DFT (PBEsol) run on cubic gallium(III) arsenide finished: a-axis length = 5.661 angstrom, crystal density = 5.296 g/cm3, mean distance to the closest neighbouring atom = 2.451 angstrom, average distance from As to its 4 nearest neighbors = 2.451 angstrom; vs measured: a = 5.653 Å (cubic zinc blende, XRD peak at bulk reference position), density 5.31 g/cm³ (crystalline)